Q: What does PBEsol give for Zr₂Rh in I4/mcm?
A: The cell volume per atom is 19.2 Å3/atom.

Task: estimate the EAM (force field) result for theta-Al₂Cu.
Answer: cell volume per atom 14.7 Å3/atom
As measured, it has a volume of 14.96 Å³/atom (diffraction).

Task: estimate the PBE result for Ta₃Mo₃N₄ in P4mm.
Answer: cell volume per atom 11.7 Å3/atom

Q: What does LDA give for ferroelectric LiTaO₃?
A: The cell volume per atom is 10.2 Å3/atom.
Experiment gives it a volume of 10.57 Å³/atom (293 K, diffraction).

Q: What does PET-OMat-S (machine-learned potential) give for YRe₂SiC in Cmcm?
A: The cell volume per atom is 15.7 Å3/atom.

Task: estimate the PBE result for half-Heusler MnCoSb in F4̄3m.
Answer: cell volume per atom 16.5 Å3/atom

Task: estimate the PET-OMAD-S (machine-learned potential) result for Pt₃Ge₂ in Cmcm.
Answer: cell volume per atom 15.9 Å3/atom
As measured, Pt3Ge2 (Pnma) has a volume of 15.83 Å³/atom (diffraction).

Task: estimate the PBEsol result for Hf2GeSi3N8 in Pm.
Answer: cell volume per atom 12.6 Å3/atom